Ba2CrTaSO5 (space group I4mm) | OFR2 (remark: not the ground state) | largest spin moment on one atom: 2.740 μB
strontium copper silver fluoride (Sr2CuAgF8) (space group Fmmm) | DFT-LDA | largest spin moment on one atom: 0.645 μB
CaMo2O4 (space group I41/amd), +1.2% uniaxial strain along [100] | AM05 | largest spin moment on one atom: 1.548 μB
Mn3HgTe4 (space group R3m) | AM05 (remark: not the ground state) | largest spin moment on one atom: 4.337 μB
inverse Heusler Mn2RuSn | GGA-PBEsol | largest spin moment on one atom: 2.948 μB
calcium cadmium vanadium oxide (CaCdVO4) (space group Cm) | r²SCAN+D3(BJ) | largest spin moment on one atom: 0.858 μB
cesium rubidium cobalt oxide (CsRb3Co2O4) (space group Amm2) | HSE | largest spin moment on one atom: 2.445 μB
Rb2VCl3F (space group Immm), +2.4% uniaxial strain along [001], other dimensions held | r²SCAN (remark: not the ground state) | largest spin moment on one atom: 2.413 μB | energy relative to the unstrained cell: 2.078 meV/atom | uniaxial stress, positive in tension: 1.028 GPa
Cu2NiSiO4 (space group P2/m), [001] axis strained uniaxially by +0.8% | GGA-PBEsol | largest spin moment on one atom: 1.511 μB | energy relative to the unstrained cell: 0.549 meV/atom | uniaxial stress, positive in tension: 2.232 GPa
calcium vanadium zinc fluoride (CaVZnF6) (space group P312), lattice fixed to that of SrVZnF6 | ωB97X | largest spin moment on one atom: 2.701 μB
FeNO2F6 (space group Cmmm), at 6 GPa | HSE06+D3(BJ) | largest spin moment on one atom: 2.561 μB
zinc nickel oxide (Zn5NiO6) (space group C2/m), shear strain of +4.5% between the [100] and [010] directions | GGA-PBEsol | largest spin moment on one atom: 1.528 μB | energy relative to the unstrained cell: 4.257 meV/atom | shear stress: 3.169 GPa
NbReSeTe3 (space group P3m1) | vdW-DF-C09 (remark: doubtful: a missing or small moment may come from starting with too little spin, or none) | largest spin moment on one atom: 0.000 μB
barium cobalt oxide (BaCoO2) (space group Cmcm) | r²SCAN+rVV10 | largest spin moment on one atom: 0.924 μB
magnesium nickel nitride (Mg2NiN2) (space group Fmmm) | HSE | largest spin moment on one atom: 1.392 μB
barium lanthanum ruthenium oxide (Ba2LaRuO6) (space group P-1), under 4 GPa pressure | vdW-DF-cx (remark: not the ground state) | largest spin moment on one atom: 1.847 μB; vs experiment: Ba2LaRuO6 (P-1) at ambient pressure: ordered moment = 1.96 μB (powder, for Ru, neutron diffraction)